Simulation summary

When GeS (Pnma) is measured, the formation enthalpy is -69 kJ/mol (298 K). rock salt GeS in Fm-3m was studied in LDA+SOC, where its E<sub>f</sub> equals -0.36 eV atom⁻¹.
Within HSE06@PBE, ordered CdS<sub>0.5</sub>Se<sub>0.5</sub> in P-4m2 (-3.6% biaxial strain parallel to (001)) is found to have a computed smallest valence-to-conduction band gap at the same k-point of 1.455 eV.
When Au2O3 (Fdd2) is measured, a = 10.52, b = 12.827, c = 3.838 Å (diffraction, on the paper's own axes). When Au2O3 (Fdd2) at ambient pressure is measured, the density is 11.33 g/cm³. Au2O3 in Fdd2 (at 6 GPa) was studied in DFT-PBEsol, where its cell parameter a equals 10.46 Å, its unit cell dimension b equals 12.74 Å, its c equals 3.718 Å, its ρ<sub>calc</sub> equals 11.85 g/cc, its mean nearest-neighbour (NN) spacing equals 1.970 Å and its d<sub>min</sub>(O–first shell) equals 1.953 Å.
Within rVV10, Ge<sub>2</sub>Y<sub>2</sub>Te<sub>5</sub> in P-3m1 is found to have a hole effective mass m<sub>h</sub>* harmonically averaged over directions of 1.236 m_0.
Within AM05, cubic HfPbO<sub>3</sub> (starting from the Pm-3m structure) (remark: doubtful: it includes the strain energy of another functional's geometry) is found to have an E<sub>f</sub> of -2.49 eV atom⁻¹.
Within optB86b-vdW, WMoS2Se2 in P3m1 (+0.75% biaxial strain in the (0001) plane) is found to have an electron effective mass m* of 0.57 m_0.
PbAl2TiO6 in Imm2 was studied in LAK (remark: doubtful: it includes the strain energy of another functional's geometry), where its E<sub>f</sub> equals -2.71 eV atom⁻¹.
ordered Nb<sub>0.25</sub>Ta<sub>0.75</sub>P in Pm (+2.4% [100] uniaxial strain) was studied in PW91, where its electronic density of states near the Fermi level (within about 0.2 eV) equals 0.442 states/eV per atom.
Within SCAN, ferroelectric orthorhombic HfO<sub>2</sub> is found to have a hole effective mass m<sub>h</sub>* harmonically averaged over directions of 1.895 m_0.
KNiPS4 in P42/mnm (+3% biaxial strain in the (001) plane) was studied in TPSS (remark: doubtful), where its hole effective mass m<sub>h</sub>* harmonically averaged over directions equals 4.793 m_0.
HfGeO<sub>4</sub> in Pmn2<sub>1</sub> was studied in DFT-PBE, where its computed smallest valence-to-conduction band gap at the same k-point equals 4.033 eV.
GaScYN<sub>3</sub> in P3m1 was studied in revPBE, where its hole effective mass m<sub>h</sub>* harmonically averaged over directions equals 0.611 m_0.
Within PET-OMat-S (machine-learned potential), Cu<sub>4</sub>Co<sub>3</sub> in R-3m (+2% biaxial strain parallel to (0001)) is found to have an E(ε) − E(0) of 9.348 meV/atom and an average in-plane stress (tensile positive) of 6.398 GPa.
Zn2SSe in P-4m2 was studied in DFT-r2SCAN, where its average ε<sub>∞</sub> equals 5.901.
In experiments on unstrained LiH (Fm-3m), the static permittivity is 12.9. rock salt LiH (+0.8% [111] uniaxial strain) was studied in PBEsol+D3(BJ), where its ε(0) equals 13.0.
Within SevenNet-0 (machine-learned potential), Hf<sub>3</sub>SrBa<sub>2</sub>O<sub>9</sub> in P4mm (same cell size and shape as Ba<sub>2</sub>SrTi<sub>3</sub>O<sub>9</sub>) (remark: without LO-TO splitting) is found to have a highest-frequency Γ mode without LO–TO splitting of 791 1/cm.